{"compound": "boron nitride (BN)", "space_group": "F-43m, cubic", "system": "biaxially strained by -1.5% in the (001) plane", "method": "GFN1-xTB (tight binding)", "energy relative to the unstrained cell [meV/atom]": 7.189, "mean in-plane stress, positive in tension [GPa]": -13.33}
{"compound": "KLiTe", "space_group": "P4/nmm, tetragonal", "method": "LDA", "energy of formation [eV/atom]": -1.12}
{"compound": "Mo3Ag", "space_group": "Pm-3m, cubic", "method": "PET-OMat-S (machine-learned potential)", "energy of formation [eV/atom]": 0.41}
{"compound": "fluorite-type PtGa2", "system": "(110)-plane biaxial strain: -3%, cell clamped out of plane", "method": "LDA", "density of states within about 0.2 eV of the Fermi level [states/eV per atom]": 0.355, "mean Fermi velocity [10⁵ m/s]": 10.99}
{"compound": "zinc-blende InP", "space_group": "F-43m", "system": "-0.5% biaxial strain in the (001) plane", "method": "LDA", "volume [Å³/atom]": 24.5, "measured": "unstrained InP (F-43m): volume = 25.41 Å³/atom (diffraction)"}
{"compound": "Be2SeS", "space_group": "P-4m2, tetragonal", "method": "r2SCAN+D3(BJ)", "volume [Å³/atom]": 15.6}
{"compound": "La3LuS4", "space_group": "Pm-3m, cubic", "method": "PBEsol", "density [g/cm³]": 6.447, "mean distance to the nearest neighbour [Å]": 2.851, "lattice constant a [Å]": 5.702, "mean distance from La to its 6 nearest neighbours [Å]": 2.851, "mean distance from Lu to its 6 nearest neighbours [Å]": 2.851}
{"compound": "TaC2", "space_group": "P6/mmm", "system": "on the lattice of TaB2", "method": "PW91+SOC", "density of states within about 0.2 eV of the Fermi level [states/eV per atom]": 0.490, "mean Fermi velocity [10⁵ m/s]": 7.683}